Calculated properties

* rock-salt VN (Fm-3m): DFT (PBE) bulk modulus 314 GPa; vs experiment: VN (Fm-3m): bulk modulus = 268 GPa (single crystal, film, Voigt-Reuss-Hill average of measured single-crystal elastic constants)
* Ga3PAs2 (P3m1, #156): PET-OMAD-S (machine-learned potential) bulk modulus 68 GPa
* ferrite (iron): r2SCAN meta-GGA bulk modulus 178 GPa; vs experiment: bulk modulus = 160 GPa (bcc)
* SiSSe (P3m1, #156), constrained to the GeSSe lattice: DFT-LDA bulk modulus 34 GPa
* AsInP2 (Cm): PET-OMat-S (machine-learned potential) bulk modulus 37 GPa
* ZrVN2 (R-3m): MACE-MPA-0 (machine-learned potential) bulk modulus 223 GPa
* magnesium cadmium tin phosphide MgCdSn2P4 (I-4, #82): PET-OMat-S (machine-learned potential) bulk modulus 55 GPa
* nevskite (bismuth monoselenide): DFT-LDA bulk modulus 48 GPa